DFT results

[GGA-PBEsol] LaRuGa (space group P4/nmm), on the lattice of LaRuSi: mean distance to the nearest neighbour = 2.666 Å, mean distance from the Ga site to its 4 nearest neighbours = 2.504 Å
[r²SCAN] ordered Si0.5Sn0.5 (space group P63mc): lattice constant a = 4.238 Å, lattice constant c = 6.989 Å, density = 4.484 g/cm³, mean distance to the nearest neighbour = 2.600 Å, shortest distance from Si to its first shell of neighbours = 2.600 Å, longest distance from Si to its first shell of neighbours = 2.614 Å
[optB88-vdW] alpha-Ta, +1% biaxial strain in the (001) plane: density of states within about 0.2 eV of the Fermi level = 1.377 states/eV per atom, mean Fermi velocity = 5.895 10⁵ m/s, Drude plasma energy (mean over directions) = 8.902 eV, Drude plasma energy (in the basal plane) = 8.819 eV, Drude plasma energy (along c) = 9.066 eV, resistivity times mean free path, ρλ (mean over directions) = 4.186 10⁻¹⁶ Ω m²; vs experiment: unstrained Ta (Im-3m): plasma energy 6.2 eV, plasma energy 7.2 eV (295 K, Drude fit)
[GW (G₀W₀@PBE)] BN (space group F-43m), -2% biaxial strain in the (110) plane: calculated band gap = 5.83 eV; vs experiment: unstrained BN (cubic (zincblende), F-43m): band gap 6.0 eV (indirect)
[PET-OMAD-S (machine-learned potential)] BaHI (space group P4/nmm): bulk modulus = 26 GPa
[GGA-PBEsol] CdZnSeTe (space group P3m1) (remark: without LO-TO splitting): top optical phonon = 184 cm-1
[r²SCAN] Mo2N (space group P42/mnm): density = 9.221 g/cm³, mean distance to the nearest neighbour = 2.016 Å, lattice constant a = 5.041 Å, lattice constant c = 2.918 Å, mean distance from the Mo site to its 3 nearest neighbours = 2.090 Å; vs experiment: Mo2N (fcc, Fm-3m): density 9.46 g/cm³
[r²SCAN] Au3Pb (space group Pm-3m), on the lattice of Pd3Pb (remark: doubtful): mean Fermi velocity = 9.355 10⁵ m/s
[GW (G₀W₀@PBE)] CuAu-ordered GaP0.5As0.5 (space group P-4m2), +2.25% biaxial strain in the (001) plane, other dimensions held: calculated smallest direct gap = 1.418 eV; vs experiment: GaP0.5As0.5 (alloy, F-43m): smallest direct gap 2.04 eV (polycrystal, 1e+17 carriers per cm³, 300 K, electroreflectance)
[r²SCAN] MoCo2Al (space group P4/mmm): calculated band gap = 0.00 eV
[AM05] fcc Ag, at 1.5 GPa: mean Fermi velocity = 14.20 10⁵ m/s, Drude plasma energy (mean over directions) = 9.271 eV, resistivity times mean free path, ρλ (mean over directions) = 8.270 10⁻¹⁶ Ω m²; vs experiment: Ag (Fm-3m) at ambient pressure: plasma energy 9 eV (approximate, Drude plasma energy)
[WC] MoZrN2 (space group P4/nmm): density of states within about 0.2 eV of the Fermi level = 0.665 states/eV per atom